vdW-DF2, under hydrostatic pressure run on wolframite-type MnWO4 finished: bulk modulus = 112 GPa [experimental value: bulk modulus = 131 GPa (single crystal, high-pressure single-crystal diffraction of Macavei and Schulz)]
r²SCAN+D3 run on trigonal Cs2HfF6 (P-3m1) finished: highest phonon frequency as q → 0 including the nonanalytic term = 584 cm^-1
HSEsol run on hexagonal Co2Al5 (P6_3/mmc) finished: magnetization M = 0.00 μB per atom
PBE0 run on Rb2Cu2TiS4 (P42/mcm) finished: a-axis length = 5.646 angstrom, unit-cell parameter c = 13.312 angstrom [experimental value: a = 5.605, c = 13.154 Å (153 K, X-ray diffraction)]
HSE06 hybrid DFT run on CdTe finished: a-axis length = 6.565 angstrom [experimental value: a = 6.481 Å (zincblende, 300 K)]
LAK run on elpasolite Cs2AgBiCl6 finished: bulk modulus = 29 GPa
MS2 run on cubic CeRu4P12 (Im-3) finished: enthalpy of formation = -0.68 eV atom⁻¹
r²SCAN+D4 run on cubic GdB6 (Pm-3m) finished: enthalpy of formation = -0.51 eV atom⁻¹
B3LYP run on cubic GaMo4S8 (F-43m) finished: theoretical min. direct gap = 1.35 eV
revPBE+D3 run on ulexite (NaCaB5O6(OH)6·5H2O) finished: C33 = 63.6 GPa, C44 = 18.1 GPa, C66 = 12.5 GPa
r2SCAN meta-GGA run on Ca5(PO4)3F (P63/m) finished: polycrystalline shear modulus G = 44.7 GPa, polycrystalline Young's modulus E = 116 GPa, polycrystalline Poisson's ratio ν = 0.296, C11 = 152 GPa, C12 = 49.2 GPa, C13 = 67.0 GPa [experimental value: shear modulus = 46.6 GPa (fluorapatite, isotropic polycrystal average), Young's modulus = 120 GPa (single crystal), Poisson's ratio = 0.28 (apatite, powder, natural mineral, isotropic compact, extrapolated from high pressure to full density, ultrasonic wave propagation), C11 = 150.5 GPa (fluorapatite, single crystal, 298 K, natural Durango crystal, adiabatic, ultrasonic pulse superposition), C12 = 44.5 GPa (fluorapatite, single crystal, 298 K), C13 = 56 GPa (apatite)]
vdW-DF2 run on ordered chalcopyrite ZnSnP2 finished: mean atomic volume = 25.1 Å³/atom
HSE06+D3 run on LiLuF4 (I41/a) finished: polycrystalline shear modulus G = 37.2 GPa, polycrystalline Young's modulus E = 98.6 GPa, polycrystalline Poisson's ratio ν = 0.326, C11 = 141 GPa, C12 = 60.2 GPa, C13 = 68.2 GPa
B3LYP run on cubic BaZrO3 (Pm-3m) finished: C33 = 298 GPa, C44 = 91.0 GPa, C66 = 91.0 GPa
PBE0 run on InGaO3 II finished: theoretical min. direct gap = 4.23 eV [experimental value: InGaO3 (β-Ga2O3 type, C2/m): band gap = 3.3 eV (approximate)]
DFT (PBE) run on Cs2AgSbCl6 double perovskite finished: a-axis length = 10.848 angstrom [experimental value: a = 10.664 Å (213 K, diffraction)]
vdW-DF2 run on rutile GeO2 (P42/mnm) finished: bulk modulus = 171 GPa [experimental value: bulk modulus = 257.6 GPa (rutile, ultrasonics)]
HSE06 hybrid DFT run on alpha-Bi2O2(SeO3) (Aem2) finished: enthalpy of formation = -1.06 eV atom⁻¹ [experimental value: formation enthalpy = -884.5 kJ/mol (298.15 K, determinations scatter widely, none recommended, decomposition vapour pressure)]
SCAN run on C14 Laves phase TiCr2 finished: polycrystalline shear modulus G = 73.0 GPa, polycrystalline Young's modulus E = 197 GPa, polycrystalline Poisson's ratio ν = 0.349, C11 = 340 GPa, C12 = 157 GPa, C13 = 162 GPa
vdW-DF2 run on naquite (FeSi) finished: enthalpy of formation = -0.13 eV atom⁻¹ [experimental value: formation enthalpy = -19 kcal/mol, or -0.412 eV/atom (298 K)]
vdW-DF-cx run on defect stannite HgIn2Te4 finished: theoretical min. direct gap = 0.35 eV [experimental value: band gap = 0.9 eV (defect stannite, single crystal, 300 K, direct, E perpendicular to c, electroreflectance)]
r²SCANh run on 1:2 ordered perovskite Ba3MgNb2O9 finished: theoretical min. direct gap = 4.35 eV
r²SCAN+D3 run on beta-PdH finished: enthalpy of formation = -0.09 eV atom⁻¹
PBE0 run on orthorhombic AgCd2GaS4 (Pmn2_1) finished: theoretical E_gap = 2.88 eV [experimental value: band gap = 2.28 eV (single crystal, 297 K, optical absorption edge)]
optB88-vdW run on La4Ni3O10 (Cmce) (remark: in its own antiferromagnetic order) finished: magnetization M = 0.00 μB per atom
optB88-vdW run on monoclinic KYbSiS4 (P2_1) finished: Yb spin moment = 0.55 μB
rVV10 run on cubic KOs2O6 (Fd-3m) finished: enthalpy of formation = -1.36 eV atom⁻¹
revPBE run on triclinic Ag2Mo2O7 (P-1) (remark: it relaxed far from the starting structure) finished: enthalpy of formation = -1.42 eV atom⁻¹
G₀W₀@r²SCAN with spin-orbit coupling run on rock-salt CrN (Fm-3m), at the r2SCAN geometry finished: theoretical E_gap = 0.72 eV
AM05 run on tetragonal ScAg2 (I4/mmm) finished: a-axis length = 3.501 angstrom, unit-cell parameter c = 8.831 angstrom [experimental value: a = 3.519, c = 8.992 Å (MoSi2 type)]
BEEF-vdW run on triclinic NbI5 (P-1) finished: theoretical E_gap = 0.94 eV [experimental value: NbI5 (phase not stated): band gap = 1.0 eV]
r²SCAN+D3 run on Ni2MnIn (Fm-3m) finished: a-axis length = 5.996 angstrom [experimental value: a = 6.071 Å (L2_1, X-ray diffraction)]